Relaxed structures from a DFT study of Re on Mo's site in MoSe2 (P63/mmc)

They can include metastable forms and reference structures, such as a clean host or a free molecule. Learned potentials proposed many of the starting structures, and made any amorphous part.

A periodic cell (Mo17ReSe36, charge -1), relaxed in DD-RSH-CAM:
54
Lattice="9.916 0 0 4.958 8.5875 0 0 0 13.0926" pbc="T T T"
Se 4.969 0.981 1.642
Se 3.304 3.817 1.645
Se 6.641 3.821 1.643
Se 9.928 3.902 1.56
Se 4.971 6.653 1.635
Se 8.308 6.682 1.609
Se 11.553 6.687 1.61
Se 1.581 0.953 1.706
Se 8.355 0.953 1.706
Mo 3.3 1.914 3.273
Mo 6.633 1.917 3.272
Re 9.916 2.164 3.273
Mo 4.965 4.755 3.274
Mo 8.327 4.789 3.272
Mo 11.53 4.786 3.272
Mo 6.67 7.537 3.272
Mo 13.181 7.542 3.272
Mo 9.924 7.648 3.273
Se 1.58 0.952 4.84
Se 8.355 0.952 4.839
Se 4.971 0.982 4.903
Se 3.303 3.817 4.902
Se 6.642 3.821 4.902
Se 4.972 6.653 4.91
Se 8.308 6.682 4.936
Se 11.554 6.686 4.934
Se 9.929 3.903 4.985
Se 3.318 1.91 8.178
Se 6.624 1.909 8.179
Se 9.928 1.912 8.18
Se 4.971 4.771 8.18
Se 8.274 4.774 8.182
Se 11.584 4.775 8.182
Se 6.623 7.638 8.18
Se 9.929 7.638 8.182
Se 13.237 7.638 8.18
Mo 1.669 0.963 9.819
Mo 4.974 0.961 9.819
Mo 8.281 0.962 9.82
Mo 3.323 3.821 9.819
Mo 6.627 3.821 9.819
Mo 9.932 3.824 9.818
Mo 4.976 6.683 9.818
Mo 8.28 6.687 9.819
Mo 11.587 6.688 9.818
Se 3.317 1.91 11.459
Se 6.625 1.91 11.46
Se 9.929 1.913 11.458
Se 4.971 4.772 11.457
Se 8.275 4.774 11.455
Se 11.584 4.775 11.454
Se 6.623 7.637 11.456
Se 9.931 7.637 11.457
Se 13.237 7.636 11.457
